DFT results

HSE06 hybrid DFT gives rhombohedral ordered CoSbTe0.25Se0.75 in R3 a density of 8.157 g/cm³, a mean distance to the nearest neighbour of 2.485 Å, a lattice constant a of 8.568 Å, a lattice constant c of 10.44 Å and a mean distance from Co to its 6 nearest neighbours of 2.506 Å.

r2SCAN+D3(BJ) predicts that monoclinic AgAlSSe in Pm has a density of 4.622 g/cm³, a mean distance to the nearest neighbour of 2.366 Å, a lattice constant a of 6.867 Å, a lattice constant b of 3.734 Å, a lattice constant c of 6.918 Å and a β of the conventional cell of 95.11 °.

DFT (PBEsol) predicts that cubic YAu2Cd in Fm-3m has a density of 12.28 g/cm³, a mean distance to the nearest neighbour of 2.968 Å, a lattice constant a of 6.854 Å and a mean distance from the Y site to its 8 nearest neighbours of 2.968 Å.

r2SCAN meta-GGA gives La2CuPtAu2Ge4 in C222 a density of 10.20 g/cm³, a mean distance to the nearest neighbour of 2.693 Å, a lattice constant a of 6.208 Å, a lattice constant b of 10.35 Å, a lattice constant c of 6.188 Å and a mean distance from Cu to its 4 nearest neighbours of 2.546 Å.

r2SCAN meta-GGA predicts that NaAg2BiBr4Cl2 in P1 has a density of 4.820 g/cm³, a mean distance to the nearest neighbour of 2.739 Å, a lattice constant a of 7.089 Å, a lattice constant b of 7.181 Å, a lattice constant c of 7.676 Å and a mean distance from Br to its 4 nearest neighbours of 2.903 Å.

r2SCAN meta-GGA predicts that orthorhombic ordered Zn0.5Hg0.5S in Pmn21 has a density of 5.822 g/cm³, a mean distance to the nearest neighbour of 2.391 Å, a lattice constant a of 4.001 Å, a lattice constant b of 7.075 Å, a mean distance from Zn to its 4 nearest neighbours of 2.368 Å and a mean distance from Hg to its 4 nearest neighbours of 2.552 Å.

DFT (PBEsol) predicts that tetragonal ordered Mg0.5Zn0.5Hf1.5Zr0.5 in I4/mmm has a density of 9.604 g/cm³, a mean distance to the nearest neighbour of 2.972 Å, a lattice constant a of 4.457 Å, a lattice constant c of 24.94 Å, a mean distance from Zr to its 12 nearest neighbours of 3.027 Å and a mean distance from Hf to its 12 nearest neighbours of 3.106 Å.

r2SCAN meta-GGA predicts that monoclinic HfTaSi2CGe3 in Cm has a density of 7.295 g/cm³, a mean distance to the nearest neighbour of 2.237 Å, a lattice constant a of 13.23 Å, a lattice constant b of 3.690 Å, a lattice constant c of 6.379 Å and a β of the conventional cell of 109.3 °.

r2SCAN meta-GGA gives trigonal BaBi2O6 in P-31m a density of 6.875 g/cm³, a mean distance to the nearest neighbour of 2.183 Å, a lattice constant a of 5.606 Å, a lattice constant c of 5.779 Å and a mean distance from the Ba site to its 6 nearest neighbours of 2.731 Å. As measured, it has a = 5.576, c = 5.785 Å (powder, diffraction).

r2SCAN meta-GGA predicts that tetragonal WRh2Ni in I4/mmm has a density of 13.91 g/cm³, a mean distance to the nearest neighbour of 2.649 Å, a lattice constant a of 3.816 Å, a lattice constant c of 7.347 Å and a mean distance from the Rh site to its 12 nearest neighbours of 2.665 Å.

r2SCAN meta-GGA gives Ag2ICl in P4/mmm a density of 6.209 g/cm³, a mean distance to the nearest neighbour of 2.874 Å, a mean distance from Cl to its 6 nearest neighbours of 2.935 Å and a mean distance from I to its 6 nearest neighbours of 2.935 Å.

HSE06 hybrid DFT predicts that rhombohedral ordered Cd0.4Zn0.6O in R3m has a density of 6.131 g/cm³, a mean distance to the nearest neighbour of 2.007 Å, a lattice constant a of 3.348 Å, a lattice constant c of 41.93 Å and a mean distance from the Cd site to its 4 nearest neighbours of 2.160 Å.

r2SCAN meta-GGA predicts that LaSi4Ge in Cm has a density of 4.665 g/cm³, a mean distance to the nearest neighbour of 2.556 Å, a lattice constant a of 11.54 Å, a lattice constant b of 3.784 Å, a lattice constant c of 6.291 Å and a β of the conventional cell of 123.0 °.

r2SCAN meta-GGA predicts that tetragonal CdAl2O4 in P-42m has a density of 4.179 g/cm³, a mean distance to the nearest neighbour of 1.833 Å, a lattice constant a of 4.223 Å, a lattice constant c of 5.132 Å and a mean distance from the Al site to its 4 nearest neighbours of 1.773 Å.

r2SCAN meta-GGA predicts that rhombohedral Ru in R-3m has a density of 12.41 g/cm³, a mean distance to the nearest neighbour of 2.623 Å, a lattice constant a of 2.701 Å, a lattice constant c of 19.27 Å and a mean distance from the Ru site to its 12 nearest neighbours of 2.675 Å. Experimentally, Ru (hcp, P63/mmc) has a density of 12.2 g/cm³ (293 K).

HSE06 hybrid DFT predicts that SrZrP2O8 in P-3m1 has a density of 3.599 g/cm³, a mean distance to the nearest neighbour of 1.672 Å, a lattice constant a of 5.242 Å, a lattice constant c of 7.151 Å and a mean distance from the Sr site to its 12 nearest neighbours of 2.899 Å.